First-principles data

Crystal, Symmetry, Case, Theory, Remark, Result, experiment
AlCuO2, "P63/mmc, No. 194", -, DFT-r2SCAN, -, cell volume per atom 9.9 A^3/atom, AlCuO2 (R-3m): volume = 10.04 Å³/atom (diffraction)
ZrNbGa2Al2, C2/m, -, DFT-r2SCAN, -, ρ_calc 6.22 g cm⁻³; decomposition energy (negative if stable) 106 meV atom⁻¹; cohesive energy 4.62 eV/atom; Fermi-level density of states 0.29 per eV per atom, -
O5Ti4, "I4/m, No. 87", -, r2SCAN+U, -, enthalpy of formation -2.90 eV/atom, -
Ba6O2Sn, "C2/m, No. 12", -, r2SCAN+rVV10, the magnetic order is undecided, magnetic moment 0.19 μB/atom, -
Hg2O7Te2, "C2/c, No. 15", -, DFT-r2SCAN, -, enthalpy of formation -0.83 eV/atom, -
6H-Ba3NiO9Ru2 (10-10), -, on: cation, DFT-r2SCAN, -, cation-site H2O adsorption energy -0.87 eV; cation-site NH3 adsorption energy -0.60 eV; E_ads(H2O) − E_ads(NH3) on a metal or metalloid ion -0.27 eV, -
FeAsO4, P3121, -, DFT-HSE06, -, computed minimum direct band gap 4.48 eV; computed Eg^SOC 4.47 eV, -
In4Ni6Rb, "P-3m1, No. 164", -, r2SCAN+rVV10, -, G 30 GPa; elastic modulus 75 GPa, -